Calculated properties

Compound & Space group & System & Functional & Remark & Result & measured \\
\hline
LiCdGa$_{2}$ & P2/m, no. 10 & - & MACE-MPA-0 (machine-learned potential) & without LO-TO splitting & ω$_{max}$(Γ) 296 cm⁻¹ & - \\
Zn$_{4}$Sn$_{2}$SiGeN$_{8}$ & P1, no. 1 & (001) biaxial strain, ε = -1% & PBE0@PBE & - & calculated direct gap E$_{g}$,dir 3.142 eV & - \\
cubic BTO & Pm$\bar{3}$m, no. 221 & - & PET-OMat-S (machine-learned potential) & - & lowest q = 0 optical phonon frequency ν$_{opt}$ (minus sign if imaginary) -254.5 cm⁻¹ & - \\
silicon dioxide & C2/c, no. 15 & (001) biaxial strain, ε = -0.75% & PBE+D3 & doubtful & hole conductivity effective mass (directional harmonic mean) 4.849 m_e & - \\
beta-tungsten monoboride & Cmcm, no. 63 & - & LAK & - & near-Fermi-level density of states (DOS, window half-width ≈ 0.2 eV) 0.352 states/eV per atom; ⟨v$_{F}$⟩ 7.285 10⁵ m/s & - \\
InGaNAs & Pmm2, no. 25 & - & PET-OMat-S (machine-learned potential) & - & θ$_{D}$ from the mean sound velocity 270.9 K & - \\
Cr$_{23}$B$_{2}$C$_{4}$ & Imm2, no. 44 & - & DFT-PBE & - & V/N 10.2 Å³ per atom & - \\
platinum(IV) sulfide & P$\bar{3}$m1, no. 164 & (0001) biaxial strain, ε = +2% & rVV10 & - & V/N 19.3 Å³ per atom & unstrained PtS2 (P-3m1): volume 18.26 Å³/atom (diffraction) \\
YCo2Ge2 & I4/mmm & - & DFT-PBEsol & - & near-Fermi-level density of states (DOS, window half-width ≈ 0.2 eV) 0.627 states/eV per atom & - \\
Ga2TeSe & P-3m1 & - & MACE-MPA-0+D3(BJ) (machine-learned potential) & without LO-TO splitting & ω$_{max}$(Γ) 272 cm⁻¹ & - \\
Ta$_{2}$S$_{5}$ & P2/m, no. 10 & under 3 GPa & DFT (LDA) & - & V/N 22.3 Å³ per atom & - \\
Nb$_{2}$CuAl & Pmmm, no. 47 & (001) biaxial strain, ε = -1% & DFT-r2SCAN & - & calculated VBM–CBM gap 0.00 eV & - \\